Compound	Space group	Case	Functional	Remark	Average volume per atom [A^3/atom]	measured
orthorhombic intermetallic Co2Ni3Al3	Amm2, orthorhombic	under 2.5 GPa	BEEF-vdW	-	11.6	-
Cr2VNb2N5	P1	P1 order	r2SCAN	doubtful	9.8	-
monoclinic intermetallic Ni4CuAgIn6	P2/m, monoclinic	-	PET-MAD-S 1.6 (machine-learned potential)	-	18.1	-
ilmenite CdO3Ti	-	under 4 GPa	PET-OMAD-S (machine-learned potential)	-	11.4	CdO3Ti (R-3) at ambient pressure: volume = 11.85 Å³/atom (diffraction)
Ti4O5	I4/m	-	GFN1-xTB (tight binding)	-	9.9	-
HfTa2Zn3	P4/mmm	-	SOGGA11	-	17.5	-
Hg2Cd3Te5	R3m	+2% biaxial strain in the (11-20) plane	PBEsol	-	35.1	-
hexagonal titanium niobium selenide Ti3NbSe8	P-6m2, hexagonal	-	rev-vdW-DF2	-	21.5	-
orthorhombic Ge3S4Sn	Pmmm, orthorhombic	-	PBEsol	-	20.2	-
monoclinic silver bismuth oxide AgBi3O6	P2/m, monoclinic	-	r2SCAN	-	15.3	-
Mg2Pb3S3Se2	Imm2	+1% biaxial strain in the (001) plane	PBEsol	-	24.0	-
monoclinic Cl4H2Si2	P2_1/c, monoclinic	-	r2SCAN+rVV10	-	22.6	-
orthorhombic intermetallic TaNbRu3	Cmcm, orthorhombic	-	r2SCAN	-	15.7	-
cubic intermetallic MgZrPdZn	F-43m, cubic	-	MS-B86bl	-	17.4	-
triclinic Br2CuFeI2	P1, triclinic	-	MACE-MPA-0 (machine-learned potential)	-	37.1	-
triclinic Hf12STe3	P1, triclinic	+2.4% equibiaxial strain in (001)	CHGNet 0.3.0 (machine-learned potential)	-	21.8	-
trigonal Cr2S3Se	P3m1, trigonal	-	rev-vdW-DF2	-	16.8	-
Sc4GeSe3	P2/c	-3% biaxial strain in the (001) plane	PET-MAD-S 1.6 (machine-learned potential)	-	20.0	-
rhombohedral magnesium cobalt bismuth oxide MgCo2BiO6	R3, rhombohedral	-	r2SCAN	-	10.1	-
monoclinic S3SeW2	Cm, monoclinic	-	rev-vdW-DF2	-	18.7	-
orthorhombic Hg3Pb2S4Se	Imm2, orthorhombic	-	PBEsol	-	29.5	-
tetragonal scandium indium gallium nitride Sc2In3Ga2N7	I4mm, tetragonal	under 6 GPa	PBEsol	-	11.1	-
2H-Te2V	-	-	r2SCAN+D3(BJ)	-	25.9	Te2V (C2/m): volume = 24.47 Å³/atom (diffraction)
cubic rubidium cobalt hydride Rb3CoH6	Fm-3m, cubic	-	HSEsol	-	14.8	-
rhombohedral intermetallic Zn3Al4Ga	R-3m, rhombohedral	-	optB88-vdW	doubtful: it relaxed to a cell whose proportions differ from the given one's by over 8%	16.6	-
cubic scandium aluminum nitride ScAl3N4	P-43m, cubic	-	HSE06	-	11.4	-
hexagonal niobium nickel arsenide NbNiAs	P-62m, hexagonal	-	SevenNet-0 (machine-learned potential)	-	14.4	-
vacancy-ordered double perovskite Br6Rb2Se	Fm-3m, cubic	under 2 GPa	PBEsol	-	28.8	-
orthorhombic tungsten chromium boride W3CrB4	Imm2, orthorhombic	uniaxial strain ∥ [100]: -0.75%	r2SCAN	-	9.9	-
Ag12AuIn3	P4/mmm	-	SOGGA	-	17.2	-
orthorhombic intermetallic Ta4Ga3Al	Pmm2, orthorhombic	uniaxial strain ∥ [001]: +1.5%	HISS+SOC	-	16.2	-
tetragonal lead mercury telluride Pb3HgTe4	P4/mmm, tetragonal	under 6 GPa	PBEsol	-	28.8	-